First-principles data

## chalcopyrite MgSiN2 (space group I-42d)
SevenNet-0 (machine-learned potential) results
elastic constant C44: 146.3 GPa
Poisson's ratio (Hill average): 0.285
longitudinal speed of sound in a polycrystal: 9.675 km/s
transverse speed of sound in a polycrystal: 5.308 km/s
elastic Debye temperature: 796.8 K
experiment: MgSiN2 (Pna21): Poisson's ratio = 0.237 (ceramic), longitudinal speed of sound = 10.33 km/s (polycrystal), transverse speed of sound = 5.99 km/s (polycrystal), Debye temperature = 900 K (polycrystal, from elastic constants)

## ZrRuC (space group P-62m, No. 189)
PET-OMat-S (machine-learned potential) results
elastic constant C44: 136.5 GPa

## Mn2NiAuSb2 (space group R3m)
PET-OMat-S (machine-learned potential) results
elastic constant C44: 29.43 GPa
Poisson's ratio (Hill average): 0.354
longitudinal speed of sound in a polycrystal: 3.856 km/s
transverse speed of sound in a polycrystal: 1.831 km/s
elastic Debye temperature: 226.8 K

## Sn2Ge2SSe3 (space group R-3m, No. 166)
DFT-PBE results
elastic constant C44: 51.47 GPa
Poisson's ratio (Hill average): 0.227
longitudinal speed of sound in a polycrystal: 4.320 km/s
transverse speed of sound in a polycrystal: 2.568 km/s
elastic Debye temperature: 290.7 K

## ZrN (space group Fm-3m), on the lattice of InN
DFT-PBE results
elastic constant C44: 110.9 GPa
Poisson's ratio (Hill average): 0.222
longitudinal speed of sound in a polycrystal: 7.183 km/s
transverse speed of sound in a polycrystal: 4.293 km/s
elastic Debye temperature: 600.8 K
experiment: unstrained ZrN (Fm-3m): Poisson's ratio = 0.26, Debye temperature = 515 K (calorimetric); unstrained ZrN (rock salt, Fm-3m): C44 = 138 GPa

## Cs2LiGaI6 (space group P4/mmm, No. 123)
SevenNet-l3i5 (machine-learned potential) results
elastic constant C44: 4.90 GPa

## Sr5Zn4Al (space group P4/mmm, No. 123)
SevenNet-l3i5 (machine-learned potential) results
elastic constant C44: 16.01 GPa

## Mo2SeTe3 (space group P-3m1, No. 164), 20% unlike-species pairs, P-3m1 ordering
DFT (LDA) results
elastic constant C44: 20.09 GPa
Poisson's ratio (Hill average): 0.208

## CsCl-type CaHg (space group Pm-3m, No. 221)
PBE+D3 results
elastic constant C44: 28.84 GPa
Poisson's ratio (Hill average): 0.255
longitudinal speed of sound in a polycrystal: 3.062 km/s
transverse speed of sound in a polycrystal: 1.756 km/s
elastic Debye temperature: 194.8 K

## TiNb4C2N3 (space group R3m, No. 160)
PET-MAD-S 1.6 (machine-learned potential) results
elastic constant C44: 150.8 GPa

## chalcopyrite magnesium silicon phosphide
SevenNet-0 (machine-learned potential) results
elastic constant C44: 32.92 GPa
Poisson's ratio (Hill average): 0.339
longitudinal speed of sound in a polycrystal: 6.823 km/s
transverse speed of sound in a polycrystal: 3.371 km/s
elastic Debye temperature: 407.1 K

## Ca3PI3 (space group Pm-3m, No. 221)
DFT-PBE results
elastic constant C44: 14.76 GPa
Poisson's ratio (Hill average): 0.240
longitudinal speed of sound in a polycrystal: 3.945 km/s
transverse speed of sound in a polycrystal: 2.308 km/s
elastic Debye temperature: 234.9 K

## Li2Cu2SeTe (space group P4mm, No. 99)
PET-OMAD-S (machine-learned potential) results
elastic constant C44: 17.65 GPa
Poisson's ratio (Hill average): 0.320
longitudinal speed of sound in a polycrystal: 3.527 km/s
transverse speed of sound in a polycrystal: 1.815 km/s
elastic Debye temperature: 235.2 K

## Ga2AlAs2Sb (space group P3m1, No. 156)
DFT-PBEsol results
elastic constant C44: 32.42 GPa
Poisson's ratio (Hill average): 0.260
Vickers hardness (empirical estimate): 5.402 GPa
longitudinal speed of sound in a polycrystal: 4.743 km/s
transverse speed of sound in a polycrystal: 2.700 km/s
elastic Debye temperature: 306.8 K

## W2Ni (space group I4/mmm, No. 139)
PET-OMat-S (machine-learned potential) results
elastic constant C44: 63.24 GPa
Poisson's ratio (Hill average): 0.394

## Al4Te2SeS (space group P3m1, No. 156)
SevenNet-0+D3(BJ) (machine-learned potential) results
elastic constant C44: 9.15 GPa
Poisson's ratio (Hill average): 0.323

## Hg3S2Se (space group P3m1, No. 156)
Stillinger-Weber (force field) results
elastic constant C44: 20.00 GPa
Poisson's ratio (Hill average): 0.341
longitudinal speed of sound in a polycrystal: 3.410 km/s
transverse speed of sound in a polycrystal: 1.676 km/s
elastic Debye temperature: 189.0 K

## Co2PdNi2 (space group R-3m)
SevenNet-l3i5 (machine-learned potential) results
elastic constant C44: 69.54 GPa
Poisson's ratio (Hill average): 0.314
longitudinal speed of sound in a polycrystal: 5.572 km/s
transverse speed of sound in a polycrystal: 2.901 km/s
elastic Debye temperature: 424.4 K

## fcc titanium
DFT-PBE results
elastic constant C44: 57.06 GPa
Poisson's ratio (Hill average): 0.346
longitudinal speed of sound in a polycrystal: 5.829 km/s
transverse speed of sound in a polycrystal: 2.828 km/s
elastic Debye temperature: 365.5 K
experiment: Ti (P63/mmc): longitudinal speed of sound = 6070 m/s (298 K), transverse speed of sound = 3.12 km/s, Debye temperature = 430 K (approximate); Ti (hcp, P63/mmc): Poisson's ratio = 0.34

## SnGeN2 (space group R3m, No. 160)
DFT-PBE results
elastic constant C44: -1.13 GPa

## InBAsSb (space group P3m1)
PW91 results
remark: doubtful
elastic constant C44: 28.41 GPa
Poisson's ratio (Hill average): 0.257
Vickers hardness (empirical estimate): 5.356 GPa
longitudinal speed of sound in a polycrystal: 4.424 km/s
transverse speed of sound in a polycrystal: 2.531 km/s
elastic Debye temperature: 289.6 K

## HgSiNAs (space group P3m1, No. 156), in the unit cell of HgSiNP
DFT-PBE results
elastic constant C44: 10.15 GPa
Poisson's ratio (Hill average): 0.390

## MoWCo4 (space group P-6m2, No. 187)
PET-OMat-S (machine-learned potential) results
elastic constant C44: 92.74 GPa
Poisson's ratio (Hill average): 0.284
longitudinal speed of sound in a polycrystal: 5.462 km/s
transverse speed of sound in a polycrystal: 2.999 km/s
elastic Debye temperature: 434.6 K

## Sc4YN5 (space group I4/mmm)
DFT-PBE results
elastic constant C44: 151.1 GPa
Poisson's ratio (Hill average): 0.193
longitudinal speed of sound in a polycrystal: 9.013 km/s
transverse speed of sound in a polycrystal: 5.557 km/s
elastic Debye temperature: 792.6 K